LDA+U predicts that the ruthenium cobalt lead oxide RuCoPbO6 (P312) (at 8 GPa) has a theoretical band gap of 0.00 eV.

rev-vdW-DF2 predicts that the Zr-Ti-Nb compound Zr2TiNb6 (Fmmm) has a theoretical band gap of 0.00 eV.

HSE12 gives MgTi2C (R3m) a theoretical band gap of 0.00 eV.

HSE06 predicts that BaMg2O3 (Immm) (+1.6% biaxial strain in the (100) plane, other dimensions held) has a theoretical band gap of 4.72 eV.

revTPSS gives CrB-type TaB (+4.5% shear strain between [100] and [010]) a theoretical band gap of 0.00 eV. As measured, unstrained TaB (Cmcm) has a band gap of 0 eV (a metal, no gap).

HLE16 gives Li2HgSnSeTe3 (Cm) (+0.8% uniaxial strain along [010]) a theoretical band gap of 1.00 eV.

HSE06 predicts that Ba2SrGa2AsP3 (Cm) has a theoretical band gap of 0.56 eV.

HSE06 gives InAl3AsBi3 (Amm2) (on the lattice of InAl3AsSb3) a theoretical band gap of 0.33 eV.

PBEsol+D3 predicts that KHS (P21/m) (remark: doubtful: it relaxed to a cell whose proportions differ from the given one's by over 8%) has a theoretical band gap of 3.26 eV.

HSE06 gives the tin oxide Sn2O3 (P2_1/c) (-1.5% biaxial strain in the (001) plane) a theoretical band gap of 2.12 eV.

r²SCAN0 predicts that ZnCdSn2P2As2 (C2) has a theoretical band gap of 1.67 eV.

sX-LDA gives B3PAsSb (P3m1) (-1.6% uniaxial strain along [0001]) a theoretical band gap of 0.81 eV.

HSE06 gives alpha-PbO2 (+0.5% uniaxial strain along [100]) a theoretical band gap of 0.35 eV. Measurements on unstrained PbO2 (β, P42/mnm) find an optical gap of 1.7 eV.

LDA predicts that the Mn-Pb compound MnPb2 (I4/mcm) (+3% shear strain between [110] and [001]) has a theoretical band gap of 0.00 eV.

WC gives In2Ga2As3P (C2) (remark: doubtful: the gap is so narrow that the bands may be crossed or inverted) a theoretical band gap of 0.14 eV.

HSE06 predicts that the sodium lithium titanium oxide Na2Li2TiO4 (C2/m) (on the lattice of Na2Li2HfO4) has a theoretical band gap of 4.21 eV.

CAM-B3LYP gives B2PSb (R3m) (+1.5% uniaxial strain along [0001], other dimensions held) a theoretical band gap of 4.08 eV.

HSE06 predicts that the aluminum arsenide AlAs (+1.5% biaxial strain in the (110) plane, other dimensions held) has a theoretical band gap of 2.06 eV. In experiments on unstrained AlAs (F-43m), the band gap is 2.17 eV (298 K).

HSE06+D3(BJ) gives HfPt2S6 (C2/m) a theoretical band gap of 1.77 eV.

r2SCAN gives BaSr3Mg2As4 (Cm) a theoretical band gap of 1.49 eV.

HSE06 predicts that the Ta-W-Mo compound TaW3Mo4 (Pmmm) (on the lattice of TaNb3Mo4) has a theoretical band gap of 0.00 eV.

PBEsol predicts that the gallium aluminum nitride GaAl2N3 (I4/mmm) (at 5 GPa) has a theoretical band gap of 2.68 eV. Experiment gives GaAl2N3 (alloy, P63mc) a band gap of 4.87 eV (film, optical transmittance and reflectance).

HSE06 predicts that Ti2InC MAX phase (+3.6% biaxial strain in the (10-10) plane, other dimensions held) has a theoretical band gap of 0.00 eV. Experiment gives unstrained Ti2InC (P63/mmc) a band gap of 0 eV (a metal, no gap).

HSE06 gives Mg3Hg2ZnS6 (P3m1) (on the lattice of Cd3Hg2ZnS6) a theoretical band gap of 1.51 eV.